Simulation summary

1. PbAl2O4 (space group Ama2): r2SCAN atomic volume 14.1 Å³ per atom [lab value: volume 14.14 Å³/atom (diffraction)]
2. InP: InP with 3 P removed, in charge state +1, structure 78e4fb: PBEsol energy relative to the starting structure 0.23 eV
3. orthorhombic Er₂TeS₂ (space group #71): HSE06 (remark: 4f levels left out) calculated VBM–CBM gap 2.45 eV
4. tetragonal AuPt₄Si (space group #140): r2SCAN density 18.17 g/cm3, cohesive energy (E_coh) 5.37 eV/atom, density of states at the Fermi level 0.423 per eV per atom
5. sulvanite-type Cu3NbTe4 (space group P-43m): r2SCANh heat of formation -0.41 eV/atom
6. Nb2TcRhAs2 (space group P21/m), (210) surface: PET-MAD E_TS for N₂ dissociation (relaxed and evaluated with an ML potential) -0.40 eV, non-dissociative N₂ adsorption energy for structures optimised and evaluated with a machine-learning interatomic potential -1.25 eV, E_ads(dissociated N₂, adjacent fragments, MLIP//MLIP) -1.70 eV
7. rhombohedral SrSiF₆ (strontium silicofluoride) (space group #166): r2SCAN, with faces that a learned potential relaxed and DFT didn't E_form of a 5 nm particle from MLFF-relaxed slabs not re-relaxed in DFT -3.765 eV/atom
8. L12 Pt₃Sc, (111) surface: r2SCAN+rVV10 work function 4.94 eV
9. orthorhombic RhCeGe (space group #62): r2SCAN largest site-resolved magnetic moment 0.80 μ_B, magnetic polarization J 0.00 T, unsigned degree of spin polarisation at E_F 0.0 %, energy of the lowest non-ferromagnetic order relative to the ferromagnetic state -9 meV per magnetic atom
10. DyScS3 (space group Pnma): HSE06 (remark: 4f levels left out) calculated VBM–CBM gap 2.73 eV
11. W3ReGeAs5 (space group Cm): r2SCAN magnetization M 0.00 μB per atom
12. orthorhombic AlZn₃NaS₅ (space group #31): r2SCAN+rVV10 atomic volume 20.2 Å³ per atom